DFT results

According to HSE06, CuP4 (P2_1/c) (remark: doubtful: it includes the strain energy of another functional's geometry) has a formation energy of -0.02 eV/atom.
According to PBEsol+SOC, an indium-on-manganese substitution in Ca2MnO3 (P-3m1) (1 in 4) (remark: doubtful: the moment doesn't fit the electron count, so bands are partly filled on this k-mesh) has a total magnetic moment per cell of 14.85 μ_B, a largest atomic spin magnetic moment of 4.404 μ_B and a largest single-atom μ_orb (magnitude) of 0.002 μ_B.
According to r²SCAN, a (100) film of Ge3Rh5 (about 14 Å thick) has a workfunction of 4.52 eV.
At the PBEsol level, an iron-on-cobalt substitution (site 3 of 4) in Co7Pd3 (P-6m2) (4.76% Fe) shows a near-Fermi-level density of states (DOS, window half-width ≈ 0.4 eV) of 1.003 states/eV per atom, a spin polarisation of the electronic states near the Fermi level of -61.04 %, a total magnetic moment per cell of 39.71 μ_B and a largest atomic spin magnetic moment of 2.927 μ_B.
At the DD-RSH-CAM level, tetragonal lead titanate shows a calculated widest gap in the density of states around E_F of 4.044 eV and a calculated gap between the highest occupied and lowest unoccupied levels of 4.044 eV.
According to HSE06, NiY2Zn (Fm-3m) has a ν_H of 0.302.
When CuMoO4 (P-1) is measured, the volume is 11.13 Å³/atom (diffraction). At the PBEsol level, CuMoO4-III (P-1) (remark: not the ground state) shows a volume per atom of 11.0 Å^3/atom.
At the HSE06 level, the (110) face of Bi2Ge2O7 (C2/m) (11.3 Å film) shows a surface energy γ of 0.43 J m⁻².
At the HISS level, the (110) face of MgN2Zr (I4_1/amd) (11.0 Å film) shows a calculated band gap of 2.43 eV.
According to PBEsol, the (100) face of Fe4Ge2Lu (P4_2/mnm) (3.5 Å film) has a surface energy γ of 2.09 J m⁻².
At the HSEsol level, a silicon-on-germanium substitution in zirconium monogermanide (Pnma) (1 in 16) shows a near-Fermi-level density of states (DOS, window half-width ≈ 0.4 eV) of 0.233 states/eV per atom.
At the PBEsol level, AgAl3Ge2Y3 (P-62m) shows a volume per atom of 19.9 Å^3/atom.
At the r2SCAN+rVV10 level, an indium-on-silicon substitution in beta-K2SO4-type barium orthosilicate (1 in 4) shows a substitutional energy of 8.51 eV.
According to BEEF-vdW, a neutral silicon-on-nickel antisite in Ni2ScSi (P6_3/mmc) (32-atom cell, from the pure elements) (remark: doubtful: it includes the strain energy of another functional's geometry) has an energy of formation of 0.57 eV.
According to HSE06, Fe substituting for Si (site 2 of 2) in SiO2 (P212121) (1 in 8) has a calculated gap between the highest occupied and lowest unoccupied levels of 2.251 eV, a total magnetic moment per cell of 4 μ_B and a largest atomic spin magnetic moment of 3.216 μ_B.
According to PBEsol, a (100) film of FePtNi (about 8 Å thick (on the ordered crystal's own axes), with Pd for the outermost Fe) has a net magnetization of 0.87 μB per atom.